We ran DFT-LDA on Rb2HCl in P4/mmm and found that its calculated electronic band gap is 2.96 eV. When GeBi2Te4 in I-4m2 is calculated with HISS, the calculated electronic band gap is 0.20 eV. Measurements on GeBi2Te4 (alloy, R-3m) find a band gap of 0.18 eV (10 K, photon-energy-dependent ARPES). We ran HSE06+D3(BJ) on ordered SnS1.25Se0.5Te0.25 in P3m1 (under uniaxial strain of -2.25% in the [11-20] direction, other dimensions fixed) and found that its calculated electronic band gap is 0.00 eV. We ran r²SCANh on ordered Cs2Cd0.5Zn0.5Ge in C2/m (+3% biaxial strain parallel to (001)) and found that its calculated electronic band gap is 0.93 eV. When CuC2N3 (copper(I) dicyanamide) in Pnma is calculated with DFT (PBEsol), the calculated electronic band gap is 2.52 eV. We ran MS-PBEl on FeNi5Pt in Imm2 and found that its calculated electronic band gap is 0.00 eV. When lanthanum zirconate pyrochlore (+2% biaxial strain parallel to (001)) is calculated with HSE06 hybrid DFT, the calculated electronic band gap is 5.51 eV. We ran HSE06 hybrid DFT on Ga4Al3As7 in R3 (under 6 GPa) and found that its calculated electronic band gap is 1.98 eV. We ran HSE06 hybrid DFT on Fe2Ga2S5 in P-3m1 (remark: not the ground state) and found that its calculated electronic band gap is 1.72 eV. When CdRuNi2C in P4/mmm (uniaxial strain ε = +4.5% along [100]) is calculated with DFT (PBEsol), the calculated electronic band gap is 0.00 eV. When AgSbS2 (silver antimony sulfide) in I41/amd is calculated with DFT-LDA, the calculated electronic band gap is 0.00 eV. When AgSbS2 (phase not stated) is measured, the band gap is 1.73 eV. When ordered Mg0.4Cd0.6Se0.8Te0.2 in Imm2 is calculated with HSE06 hybrid DFT, the calculated electronic band gap is 1.79 eV. When TiSnPtSe6 in P3m1 (uniaxial strain ε = +2% along [1-100]) is calculated with vdW-DF3-opt1, the calculated electronic band gap is 0.00 eV. We ran HSE06 hybrid DFT on Sc2HfZr2Co2 in P1 (uniaxial strain ε = +2% along [100]) and found that its calculated electronic band gap is 0.00 eV. When ReSTe in F-43m (+3% biaxial strain in the (111) plane) is calculated with HSE06 hybrid DFT (remark: doubtful: the gap is so narrow that the bands may be crossed or inverted), the calculated electronic band gap is 0.12 eV. We ran HSE06 hybrid DFT on Tl2HfBr5I in I4mm and found that its calculated electronic band gap is 3.50 eV.